DFT results

HSE06 predicts that orthorhombic Si8 Ta1 W3 (space group Pmmm) has a mean atomic volume of 13.6 Å3/atom.

PET-OMat-S (machine-learned potential) gives tetragonal Ge2 Ru2 Sr1 (space group I4/mmm) a mean atomic volume of 19.8 Å3/atom.

HSE06 gives Sc2Ni2Si (space group Immm) (-1.5% biaxial strain in the (001) plane) a mean atomic volume of 15.0 Å3/atom.

GFN1-xTB (tight binding) predicts that tetragonal Cu8 Ru1 (space group I4/mmm) has a mean atomic volume of 14.0 Å3/atom.

r²SCAN predicts that tetragonal Ag1 Ca10 Cu1 (space group I4/mmm) ((110) biaxial strain, ε = -2.4%) has a mean atomic volume of 34.9 Å3/atom.

PBEsol gives LiNbO3-type zinc metatitanate (uniaxial strain ∥ [1-100]: -0.8%) a mean atomic volume of 10.2 Å3/atom.

PET-OMAD-S (machine-learned potential) gives cubic magnesium telluride (space group Fm-3m) a mean atomic volume of 25.7 Å3/atom. Experimentally, MgTe (P63mc) has a volume of 33.00 Å³/atom (diffraction).

HSE06 predicts that monoclinic Ca1 Se8 Sr3 (space group P2) has a mean atomic volume of 28.6 Å3/atom.

r²SCAN predicts that orthorhombic In1 Si2 Sr1 Zn1 (space group Imm2) has a mean atomic volume of 21.6 Å3/atom.

OFR2 predicts that tetragonal Ba1 K2 O4 Pt1 (space group I-4m2) has a mean atomic volume of 17.0 Å3/atom.

vdW-DF2 gives tetragonal Cu1 In2 P1 Se2 (space group I-4m2) a mean atomic volume of 28.9 Å3/atom.

MACE-MPA-0 (machine-learned potential) predicts that orthorhombic Ba1 Sn1 Zn1 (space group Cmcm) has a mean atomic volume of 32.2 Å3/atom. Experiment gives Ba1 Sn1 Zn1 (P63/mmc) a volume of 31.37 Å³/atom (diffraction).

r²SCAN predicts that cubic Cd1 S4 Zn3 (space group P-43m) has a mean atomic volume of 20.9 Å3/atom.

PBEsol predicts that triclinic Cs2 S1 Se4 Te1 V2 (space group P1) has a mean atomic volume of 30.2 Å3/atom.

PET-OMAD-S (machine-learned potential) predicts that orthorhombic C1 N2 V1 Zr2 (space group Imm2) has a mean atomic volume of 11.0 Å3/atom.

PET-OMat-S (machine-learned potential) gives tetragonal Ga1 La1 Mg1 Zn2 (space group I-4m2) a mean atomic volume of 21.3 Å3/atom.